- CdSnO3 [C2/m], ε_biax = +1% in the (001) plane: DFT-LDA calculated E_g 0.5 eV [measured: unstrained CdSnO3 (Pnma): band gap = 3.0 eV (powder)]
- Ba3Ti2SnO9 [Cmmm], at 10 GPa: rev-vdW-DF2 calculated E_g 2.4 eV
- Li2TaNbO6 [R-3]: DFT-LDA calculated E_g 2.9 eV
- Ga3NPAs [P3m1]: HSE06 hybrid DFT calculated E_g 0.0 eV
- Li2SiO3 [Cmc21], ε_biax = -2.4% in the (001) plane: PBE0@PBE calculated E_g 8.2 eV
- Na2HgO2 [I4/mmm], ε_biax = +0.8% in the (001) plane: GLLB-SC calculated E_g 3.9 eV
- CrSi2 [P6422], [0001] axis strained uniaxially by +1.2%: rSCAN calculated E_g 0.6 eV [measured: unstrained CrSi2 (C40, P6222): band gap = 0.35 eV (thermal gap, resistivity and Hall effect)]
- Na5Cl4Br [R-3m], ε_biax = +2.4% in the (0001) plane: HSE06 hybrid DFT calculated E_g 5.6 eV
- KBe2BO3F2 [R32], +1.6% uniaxial strain along [11-20]: mBJ calculated E_g 10.1 eV [measured: unstrained KBe2BO3F2 (R32): optical gap = 8.43 eV (UV absorption edge)]
- GaSb-I: HSE06 hybrid DFT calculated E_g 0.7 eV [measured: band gap = 0.7 eV (sphalerite)]
- MnRh [Pm-3m], +2% biaxial strain in the (001) plane: DFT (PBEsol) calculated E_g 0.0 eV
- Pt2HgSe3 [P-3m1]: HSE06 hybrid DFT calculated E_g 0.0 eV
- c-BN, at 6 GPa: MS2 calculated E_g 5.0 eV [measured: BN (cubic, F-43m) at ambient pressure: band gap = 6.0 eV (uncertainty 0.5 eV, X-ray emission spectra)]
- WAl [P-6m2]: DFT (PBE) calculated E_g 0.0 eV
- TlBiSeTe [R3m], ε_biax = -2% in the (0001) plane: GW (G0W0 from PBE) calculated E_g 0.4 eV
- Ta2W3MoN6 [P3m1], (11-20) in-plane biaxial strain of +3%, no out-of-plane cell relaxation: DFT (PBE) calculated E_g 0.0 eV
- ZrS2 [Pca21]: DFT (PBEsol) calculated E_g 0.8 eV [measured: ZrS2 (P-3m1): band gap = 1.82 eV]
- Hf3N2O3 [Cmcm], [100] axis strained uniaxially by -2.25%: PBE0@PBE calculated E_g 5.5 eV
- ZrGeH3 [Cmcm]: DFT (PBE) calculated E_g 0.0 eV
- TiO2 [P6222], ε_biax = +2% in the (10-10) plane: GW (G0W0 from PBE) calculated E_g 5.4 eV [measured: unstrained TiO2 (phase not stated): band gap = 3.2 eV (pure)]
- beta-Si3N4, ε_biax = +1% in the (0001) plane: HSE06@PBE calculated E_g 5.9 eV [measured: unstrained Si3N4 (amorphous): band gap = 5.0 eV (298 K)]
- Al3NPAs [Imm2]: HSE06 hybrid DFT calculated E_g 1.2 eV
- WMoO6 [Pmm2]: HSE06@PBE calculated E_g 1.8 eV
- MgCdTe2 [P3m1], +0.75% biaxial strain in the (0001) plane: DFT (PBEsol) calculated E_g 1.3 eV
- rock-salt CsF [Fm-3m], +4.5% biaxial strain in the (001) plane: GW (G0W0 from PBEsol) calculated E_g 8.0 eV [measured: unstrained CsF (rocksalt, Fm-3m): band gap = 9.9 eV]
- YScAlN3 [P3m1], ε_biax = +1% in the (0001) plane: r²SCAN0 calculated E_g 2.4 eV
- HfSiC2 [P3m1]: HSE03 calculated E_g 1.7 eV
- In4Se3S [P3m1]: PBE+D3(BJ) calculated E_g 0.5 eV
- Ag2Y [Fd-3m], lattice parameters set to Li2Y values: r2SCAN meta-GGA calculated E_g 0.0 eV
- Mg2Ni [Fm-3m]: vdW-DF-C09 calculated E_g 0.0 eV
- Te2SeO9 [P-3m1], at 16 GPa: SCAN calculated E_g 0.0 eV
- 4H-GeC [P63mc], +2% biaxial strain in the (0001) plane, other dimensions held: LDA+SOC calculated E_g 1.9 eV